Simulation summary

GeSc₂S₄ (Cmme) by DFT-r2SCAN => ρ 3.342 g cm⁻³, average nearest-neighbour interatomic distance 2.576 Å, cell length a 7.378 Å, b lattice parameter 10.44 Å, cell parameter along the c axis 7.499 Å
MoSTe (Imma) by DFT-r2SCAN => ρ 6.840 g cm⁻³, average nearest-neighbour interatomic distance 2.514 Å, cell length a 5.690 Å, b lattice parameter 7.922 Å, cell parameter along the c axis 5.506 Å, mean distance d_avg of the 2 nearest atoms from the Mo site 2.371 Å
Ga₇As₄Sb₃ (R3) by DFT-r2SCAN => ρ 5.425 g cm⁻³, average nearest-neighbour interatomic distance 2.500 Å, cell length a 10.97 Å, cell parameter along the c axis 10.16 Å, mean distance d_avg of the 4 nearest atoms from the Ga site 2.542 Å
C₂₈H₂₆Pb₂ (P-1) by HSE06+D3 => ρ 2.134 g cm⁻³, average nearest-neighbour interatomic distance 1.189 Å, cell length a 5.803 Å, b lattice parameter 6.798 Å, cell parameter along the c axis 16.94 Å, mean distance d_avg of the 4 nearest atoms from the Pb site 2.208 Å
Ru-Ag-Cu compound Ru₃AgCu₂ (P3m1) by DFT-r2SCAN => ρ 10.87 g cm⁻³, average nearest-neighbour interatomic distance 2.574 Å, cell length a 2.681 Å, cell parameter along the c axis 13.21 Å, mean distance d_avg of the 12 nearest atoms from the Ru site 2.690 Å
lithium gold aluminum selenide (LiAuAl₂Se₄) (I-42m) by DFT-PBEsol => ρ 5.149 g cm⁻³, average nearest-neighbour interatomic distance 2.444 Å, cell length a 5.523 Å, cell parameter along the c axis 12.13 Å, mean distance d_avg of the 4 nearest atoms from the Au site 2.584 Å
scandium vanadium iron carbide (ScVFe₂C) (P4/mmm) by DFT-PBEsol (remark: doubtful) => ρ 6.327 g cm⁻³, average nearest-neighbour interatomic distance 2.082 Å
kesterite copper cadmium germanium selenide by DFT-HSE06 => ρ 5.550 g cm⁻³, average nearest-neighbour interatomic distance 2.438 Å, cell length a 5.724 Å, cell parameter along the c axis 11.47 Å, mean distance d_avg of the 4 nearest atoms from the Cd site 2.639 Å; vs observed: Cu2CdGeSe4 (stannite, I-42m): density 5.707 g/cm³ (300 K, X-ray)
Sc-Ti-Tl compound ScTi₄Tl₅ (P4/mmm) by DFT-PBEsol => ρ 10.60 g cm⁻³, average nearest-neighbour interatomic distance 2.995 Å, cell length a 3.076 Å, cell parameter along the c axis 20.83 Å, mean distance d_avg of the 12 nearest atoms from the Tl site 3.033 Å
SnCd4S2Te3 (I4mm) by DFT-r2SCAN => ρ 6.440 g cm⁻³, average nearest-neighbour interatomic distance 2.746 Å, cell length a 4.246 Å, cell parameter along the c axis 29.05 Å, mean radius of the first coordination shell around the cadmium site 2.957 Å
palladium monogermanide (Cmcm) by DFT-r2SCAN => ρ 8.802 g cm⁻³, average nearest-neighbour interatomic distance 2.571 Å, cell length a 3.747 Å, b lattice parameter 6.488 Å, cell parameter along the c axis 5.558 Å, mean distance d_avg of the 6 nearest atoms from the Ge site 2.571 Å
Ti-Ir-In compound TiIr₄In₃ (I4/mmm) by DFT-r2SCAN => ρ 14.77 g cm⁻³, average nearest-neighbour interatomic distance 2.760 Å, cell length a 4.261 Å, cell parameter along the c axis 14.38 Å, mean distance d_avg of the 12 nearest atoms from the Ir site 2.863 Å
Pb₆Si₃C (R3m) by DFT-r2SCAN => ρ 7.438 g cm⁻³, average nearest-neighbour interatomic distance 2.603 Å, cell length a 4.336 Å, cell parameter along the c axis 55.10 Å, mean radius of the first coordination shell around the lead site 2.717 Å
tantalum chromium carbide (TaCr₂C₂) (R-3m) by DFT-r2SCAN => ρ 9.769 g cm⁻³, average nearest-neighbour interatomic distance 2.018 Å, cell length a 2.976 Å, cell parameter along the c axis 20.54 Å, mean distance d_avg of the 3 nearest atoms from the Cr site 1.969 Å
hafnium titanium sulfide (Hf₂TiS₆) (C2/m) by r²SCAN+D3(BJ) => ρ 5.201 g cm⁻³, average nearest-neighbour interatomic distance 2.474 Å, cell length a 13.15 Å, b lattice parameter 3.556 Å, cell parameter along the c axis 8.465 Å, conventional unit cell angle β 105.5 deg
tantalum germanide (TaGe) (P6₃/mmc) by DFT-r2SCAN => ρ 9.673 g cm⁻³, average nearest-neighbour interatomic distance 2.544 Å, cell length a 4.445 Å, cell parameter along the c axis 5.087 Å, mean distance d_avg of the 4 nearest atoms from the Ta site 2.555 Å
BeSnGe₂P₄ (I-4) by DFT-r2SCAN => ρ 3.985 g cm⁻³, average nearest-neighbour interatomic distance 2.276 Å, cell length a 5.676 Å, cell parameter along the c axis 10.27 Å, mean distance d_avg of the 4 nearest atoms from the Sn site 2.568 Å
mercury magnesium zinc sulfide (Hg₂MgZn₃S₆) (Pm) by DFT-r2SCAN => ρ 5.092 g cm⁻³, average nearest-neighbour interatomic distance 2.388 Å, cell length a 6.850 Å, b lattice parameter 3.951 Å, cell parameter along the c axis 10.07 Å, conventional unit cell angle β 103.1 deg
rocksalt yttrium monoantimonide (Fm-3m) by DFT-PBEsol => ρ 6.115 g cm⁻³, average nearest-neighbour interatomic distance 3.058 Å, cell length a 6.116 Å, mean distance d_avg of the 6 nearest atoms from the Y site 3.058 Å; vs observed: density 5.97 g/cm³ (cubic), a = 6.165 Å (single crystal, 293 K, single-crystal X-ray diffraction)
tantalum carbide (Ta₃C₄) (Immm) by DFT-r2SCAN (remark: doubtful: the cell's symmetry or starting geometry may have kept it from a lower structure) => ρ 13.44 g cm⁻³, average nearest-neighbour interatomic distance 1.992 Å, cell length a 2.943 Å, b lattice parameter 3.834 Å, cell parameter along the c axis 12.94 Å, mean radius of the first coordination shell around the carbon site 2.047 Å
indium(II) oxide (P4₁2₁2) by DFT-r2SCAN => ρ 4.940 g cm⁻³, average nearest-neighbour interatomic distance 2.068 Å, cell length a 5.899 Å, cell parameter along the c axis 10.11 Å, mean distance d_avg of the 3 nearest atoms from the In site 2.097 Å
B₄P₂BiSb (P3m1) by DFT-r2SCAN => ρ 5.888 g cm⁻³, average nearest-neighbour interatomic distance 2.068 Å, cell length a 3.495 Å, cell parameter along the c axis 11.62 Å, mean distance d_avg of the 4 nearest atoms from the Bi site 2.267 Å
Rh-Ru compound Rh₄Ru₅ (I4/mmm) by DFT-r2SCAN => ρ 12.39 g cm⁻³, average nearest-neighbour interatomic distance 2.652 Å, cell length a 8.051 Å, cell parameter along the c axis 3.791 Å, mean distance d_avg of the 12 nearest atoms from the Ru site 2.678 Å
Cs4MoS4 (P-43m) by DFT-PBEsol => ρ 3.881 g cm⁻³, average nearest-neighbour interatomic distance 2.822 Å, cell length a 6.864 Å, mean distance d_avg of the 7 nearest atoms from the Cs site 3.555 Å